DFT-r2SCAN predicts that FeO (space group No. 2) has a magnetic moment of 0.00 μB/atom. DFT-r2SCAN predicts that PbHfCl6 (space group P-31c) has an electronic contribution to the dielectric constant from r2SCAN of 3.87. DFT-r2SCAN predicts that monoclinic lithium cobaltate (space group #12) has a volume per atom of 7.9 A^3/atom. Experimentally, LiCoO2 (R-3m) has a volume of 8.04 Å³/atom (298 K, diffraction). r2SCAN+U predicts that Rb<sub>5</sub>Fe<sub>4</sub>O<sub>9</sub> (space group No. 5) has a volume per atom of 17.6 A^3/atom. r2SCAN+U gives CaFeF<sub>6</sub> (space group No. 2) (remark: the magnetic order is undecided) a largest site-resolved magnetic moment of 3.29 Bohr magnetons, a spontaneous magnetization of 0.00 T and an energy of the lowest non-ferromagnetic order relative to the ferromagnetic state of -0.5 meV per magnetic atom. DFT-PBE gives LaCu<sub>2</sub>O<sub>4</sub> (space group No. 88) a volume per atom of 12.4 A^3/atom. r2SCAN+rVV10 predicts that Na<sub>2</sub>CdCl<sub>4</sub> (space group No. 55) has a magnetic moment of 0.00 μB/atom. r2SCAN+rVV10 gives CsSrBi (space group Pnma) a calculated density of 5.25 g/cc and a cohesive energy E<sub>c</sub> of 2.66 eV per atom. DFT-r2SCAN predicts that AcBiTe (space group No. 139) has a formation enthalpy of -1.43 eV per atom. r2SCANh gives Rb<sub>2</sub>ZnSiO<sub>4</sub> (space group No. 82) a calculated smallest direct band-gap energy E<sub>g</sub>,dir of 5.42 eV, a calculated density of 4.41 g/cc and a formation energy ΔE<sub>cp</sub> relative to the most competing phases of -33 meV atom⁻¹. DFT-r2SCAN predicts that Cu<sub>3</sub>Co<sub>2</sub>O<sub>8</sub> (space group No. 160) has a formation enthalpy of -0.76 eV per atom. r2SCAN+rVV10 gives KPt<sub>2</sub>Bi<sub>2</sub> (space group No. 11) a volume per atom of 25.4 A^3/atom. DD-r2SCANH gives KNO (space group No. 2) a calculated band gap of 6.16 eV. r2SCAN+rVV10 gives FeMoO4Cl (space group P4/nmm) a formation enthalpy of -1.82 eV per atom. DFT-r2SCAN gives NiIrZnAl (space group R3m) a volume per atom of 12.7 A^3/atom. DFT-HSE06 predicts that V<sub>3</sub>TeBr<sub>7</sub> (space group No. 156) has a calculated band gap of 1.38 eV. DFT-PBE predicts that BaCN2 (space group R-3m) has a calculated band gap of 2.95 eV. DFT-r2SCAN predicts that Cs<sub>2</sub>P<sub>4</sub>S<sub>11</sub> (space group No. 5) has an electronic contribution to the dielectric constant from r2SCAN of 4.47. DFT-r2SCAN gives CaSeO<sub>3</sub> (space group No. 76) a calculated density of 3.93 g/cc, a formation energy ΔE<sub>cp</sub> relative to the most competing phases of 81 meV atom⁻¹ and a cohesive energy E<sub>c</sub> of 4.58 eV per atom. an optimally tuned hybrid (PBE-based) predicts that Ca4SeS3 (space group Pm-3m) has a tuned percentage of short-range HF exchange of 35.7 % and a Wannier function spread (tuning orbital) of 2.11 Å². DFT-PBE gives Sc<sub>3</sub>Mg (space group No. 194) a calculated density of 2.73 g/cc, a formation energy ΔE<sub>cp</sub> relative to the most competing phases of 39 meV atom⁻¹, a cohesive energy E<sub>c</sub> of 3.45 eV per atom and a density of states at the Fermi level of 1.62 per eV per atom. a learned potential (on structures that it relaxed and DFT didn't) gives InAlF6 (space group Imma) (ion: F, by: interstitial, directions: 1) a migration energy of interstitial fluorine from a machine-learned potential of 1.04 eV. DFT-r2SCAN gives YIr<sub>3</sub>B<sub>2</sub> (space group No. 191) a formation enthalpy of -0.76 eV per atom. DFT-r2SCAN predicts that Li3Nd2ErSe2S4 (space group P-3m1) (remark: 4f moments left out) has a magnetic moment of 0.00 μB/atom. DFT-r2SCAN gives BaTcO<sub>3</sub> (space group No. 221) a largest site-resolved magnetic moment of 1.49 Bohr magnetons, a spontaneous magnetization of 0.00 T and an energy of the lowest non-ferromagnetic order relative to the ferromagnetic state of -411 meV per magnetic atom. DFT-r2SCAN predicts that Ag<sub>2</sub>V<sub>2</sub>O<sub>7</sub> (space group No. 12) has a magnetic moment of 0.00 μB/atom. DFT-r2SCAN predicts that K<sub>5</sub>AuO<sub>2</sub>I<sub>2</sub> (space group No. 55) has a formation enthalpy of -1.41 eV per atom. DFT-r2SCAN gives LaPdTl (space group No. 189) a magnetic moment of 0.00 μB/atom. DFT-HSE06 gives ordered Cd<sub>0.2</sub>Zn<sub>0.8</sub>Te (space group No. 160) a calculated band gap of 1.85 eV. DFT-r2SCAN predicts that Mg<sub>3</sub>Cd<sub>4</sub>Pb<sub>5</sub> (space group No. 123) has a formation enthalpy of -0.03 eV per atom. DFT-r2SCAN gives La<sub>2</sub>InAs (space group No. 63) a volume per atom of 31.8 A^3/atom. r2SCAN+rVV10 predicts that Rb<sub>2</sub>FeI<sub>4</sub> (space group No. 4) has a largest site-resolved magnetic moment of 3.43 Bohr magnetons, a spontaneous magnetization of 0.00 T and an energy of the lowest non-ferromagnetic order relative to the ferromagnetic state of -4 meV per magnetic atom.